Simulation summary

formula & symmetry & case & measured & functional & remark & mean atomic volume [Å^3/atom] \\
\hline
AgCuAl2S4 & I-42m & at 15 GPa & - & r2SCAN & - & 17.2 \\
Cd1 Pb2 S3 & I4/mmm & +1% biaxial strain in the (110) plane & - & HSE06 & - & 25.5 \\
Cu1 Mg1 Ru1 Ta1 & P4$_{2}$22 & - & - & PET-OMAD-S (machine-learned potential) & - & 15.0 \\
Br1 F1 O2 & Cc & at 1 GPa & - & rev-vdW-DF2 & - & 15.2 \\
laitakarite (Bi$_{4}$Se$_{3}$) & - & +2.4% uniaxial strain along [0001] & unstrained Bi4Se3 (R-3m): volume 30.08 Å³/atom (diffraction) & PET-OMat-S+D3(BJ) (machine-learned potential) & - & 30.0 \\
BaCoBi2 & Cmcm & spins alternating (001) planes & - & r2SCAN & - & 29.9 \\
HfGa12 & Fm-3m & - & - & r2SCAN & doubtful: two programs disagree under PBEsol & 22.1 \\
Nb15 V1 & Cmmm & - & - & GFN1-xTB (tight binding) & - & 18.4 \\
InN (indium nitride) & - & - & volume 15.39 Å³/atom (diffraction) & WC & - & 15.4 \\
Ge2Sn2S3Se & R-3m & - & - & r2SCAN & - & 22.6 \\
Co2PtPd & P4/mmm & -1% uniaxial strain along [001] & - & r2SCAN & - & 13.2 \\
Rb2Ag2HfSe4 & C222 & - & - & r2SCAN & - & 30.3 \\